DFT results

formula; symmetry; case; experimental value; theory; remark; result
CdAl2S4; R-3m; -; CdAl2S4 (I-4): highest zone-centre phonon = 446.9 cm⁻¹ (single crystal, Raman scattering at room temperature); rVV10; without LO-TO splitting; maximum zone-center phonon frequency (no LO-TO splitting) 558 cm⁻¹
K6O2S; P-31m; -; -; rev-vdW-DF2; -; lowest q = 0 optical phonon frequency ν_opt (minus sign if imaginary) 31.95 cm⁻¹
Ba2Sr2O3; Cmm2; -; -; LAK; -; enthalpy of mixing ΔH_mix from the P-43m end members Ba4O3 and Sr4O3 10.25 meV atom⁻¹
RbKLi2Se2; P4mm; -; -; r2SCAN+D3(BJ); -; CBM effective mass 0.30 m0
CaNiAsN; P4/nmm; -; -; PET-OMat-S (machine-learned potential); -; K0 107 GPa
CuInSTe; I212121; -; -; MACE-MPA-0+D3(BJ) (machine-learned potential); -; lowest q = 0 optical phonon frequency ν_opt (minus sign if imaginary) 53.24 cm⁻¹
Sr2Au; Pnnm; -; -; HSE; -; volume per atom 42.6 Å^3/atom
Mg2TeSe; P4/mmm; -; -; DFT-LDA; -; highest phonon frequency at q = 0 for the cell used in the calculation 257.7 cm⁻¹
HfSn2GeO8; Pmmm; -; -; PET-MAD-S 1.6 (machine-learned potential); -; "isotropic shear modulus μ (Hill approximation) 103.1 GPa; VRH-averaged elastic modulus E 266.8 GPa; polycrystalline Poisson's ratio ν (Hill average) 0.294; speed of sound (longitudinal, polycrystalline) 6.921 km s⁻¹; shear sound speed (polycrystalline) 3.741 km s⁻¹; ΘD (elastic) 549.5 K"
ZrV2N; P4/nmm; -; -; GGA-PBEsol; -; K0 220 GPa
Ag4TeS7; P1; biaxial ε∥ = +2.4%, (001) plane; -; r²SCAN; without LO-TO splitting; maximum zone-center phonon frequency (no LO-TO splitting) 434 cm⁻¹
GaIn4As3P2; R3m; at 3 GPa; -; GGA-PBEsol; -; lowest q = 0 optical phonon frequency ν_opt (minus sign if imaginary) 30.49 cm⁻¹
MnPtNi4; Cmmm; uniaxial [100] strain of -0.75%; -; HSE12s; -; volume per atom 13.5 Å^3/atom
Hf2TiTe3H6; Cm; -; -; GGA-PBEsol; -; volume per atom 12.8 Å^3/atom
AlPOTe2Se; P1; -; -; MACE-MPA-0 (machine-learned potential); -; "isotropic shear modulus μ (Hill approximation) 11.94 GPa; VRH-averaged elastic modulus E 30.06 GPa; highest phonon frequency at q = 0 for the cell used in the calculation 884.0 cm⁻¹; enthalpy of mixing ΔH_mix from the P1 end members AlPOSe3 and AlPOTe3 3.943 meV atom⁻¹; polycrystalline Poisson's ratio ν (Hill average) 0.259; speed of sound (longitudinal, polycrystalline) 3.013 km s⁻¹"
VCr2; I4/mmm; -; -; HSE; -; volume per atom 11.6 Å^3/atom
La2LuScO6; P-6m2; -; -; r²SCAN; -; volume per atom 19.3 Å^3/atom
CaCdNH; P63mc; -; -; r²SCAN; -; "density 4.642 g cm⁻³; average nearest-neighbor distance ⟨dNN⟩ 2.095 Å; cell parameter a 3.562 Å; c 10.90 Å; average N-site bond length (3 nearest neighbors) 2.339 Å"
Nb2Co; I4/mcm; -; -; r²SCAN; -; density of states N(E) averaged over approximately EF ± 0.2 eV 0.862 states/eV per atom
ZnSiN2; R-3m; -; -; r²SCAN; -; "cell parameter a 2.821 Å; c 14.91 Å; density 5.889 g cm⁻³; average nearest-neighbor distance ⟨dNN⟩ 1.986 Å; minimum first-shell distance around Zn 2.199 Å; largest Zn–ligand distance in the first coordination shell 2.199 Å"
MgHg4STe4; I-4m2; (001) in-plane biaxial strain of +1.5%, no out-of-plane cell relaxation; -; MACE-MPA-0 (machine-learned potential); -; lowest q = 0 optical phonon frequency ν_opt (minus sign if imaginary) 21.42 cm⁻¹
Na2CuAs; Cmcm; -2% uniaxial strain along [001]; -; HSE; -; "calculated direct gap Eg,dir 1.423 eV; elastic strain energy 1.326 meV atom⁻¹; longitudinal stress in uniaxial tension (+) or compression (−) -1.026 GPa"
NbTiS3Te; P3m1; -; -; r2SCAN+D3(BJ); -; lowest q = 0 optical phonon frequency ν_opt (minus sign if imaginary) 26.16 cm⁻¹
La2AlInO6; R-3; -; -; r2SCAN+D4; -; ε(0) 29.9